Calculated properties

According to PBE0@PBE, HfS2 in Fd-3m (+2% biaxial strain in the (111) plane, other dimensions held) has a theoretical band gap of 2.3 eV. In the lab, unstrained HfS2 (P-3m1) shows a band gap of 1.7 eV.

At the PBE+D3(BJ) level, trigonal W$_2$MoNbS$_8$ (tungsten molybdenum niobium sulfide) in P3m1 shows a theoretical band gap of 0.0 eV.

According to r2SCAN, tetragonal Hf$_2$WCrN$_2$ (hafnium tungsten chromium nitride) in P4mm has a theoretical band gap of 0.0 eV.

According to PBEsol, collapsed tetragonal Ca122 in I4/mmm (-2.4% biaxial strain in the (110) plane, other dimensions held) has a theoretical band gap of 0.0 eV.